When CoTiNi2N (P4/mmm) (on the lattice of CoPtNi2N) is calculated with HSE06 (remark: doubtful), the magnetic moment is 0.12 μB/atom.

When SeSiTh (I4/mmm) (sheared by +3% between the [110] and [001] axes) is calculated with optB88-vdW, the density of states within about 0.2 eV of the Fermi level is 0.170 states/eV per atom.

We ran PBEsol on Ga3InP2Sb2 (P3m1) (-1.5% biaxial strain parallel to (0001)) and found that its lowest optical phonon at the zone centre (negative if imaginary) is 35.44 cm⁻¹.

When AuHfIn (F-43m) is calculated with TPSSh, the computed band gap is 0.61 eV.

When C3Ta2TiV (R3m) is calculated with LDA (remark: doubtful: it includes the strain energy of another functional's geometry), the formation energy is -0.62 eV/atom.

We ran r²SCAN on Ag2CdGeSeTe3 (Cm) (+2% uniaxial strain along [100], other dimensions held) and found that its mean distance to the nearest neighbour is 2.602 Å, its shortest distance from Se to its first shell of neighbours is 2.421 Å and its longest distance from Se to its first shell of neighbours is 2.767 Å.

When Al2O7Si2 (C2/m) is calculated with HSE06, the computed smallest direct gap is 7.301 eV.

Measurements on AgI (P63mc) find a band gap of 2.8 eV. When rocksalt AgI is calculated with evGW0@PBEsol, the computed band gap is 1.58 eV.

We ran r²SCAN on AlGaNSb (R3m) and found that its formation energy is -0.29 eV/atom.

We ran rVV10 on V3Se2 (I4/mmm) (on the lattice of Nb3Se2) and found that its lowest optical phonon at the zone centre (negative if imaginary) is -56.18 cm⁻¹.

When tetragonal scheelite LuNbO4 is calculated with SevenNet-0+D3(BJ) (machine-learned potential) (remark: without LO-TO splitting), the highest zone-center phonon is 771 cm-1.

In experiments on unstrained CSi (3C, F-43m), the thermal conductivity is 5 W/(cm K), or 500 W/(m K) (298 K). When zincblende CSi (+0.5% biaxial strain parallel to (110)) is calculated with PET-MAD-S 1.6 (machine-learned potential), the mean lattice thermal conductivity at 300 K is 447.0 W/(m K) and the mean lattice thermal conductivity at 300 K with a single isotope of each element is 508.0 W/(m K).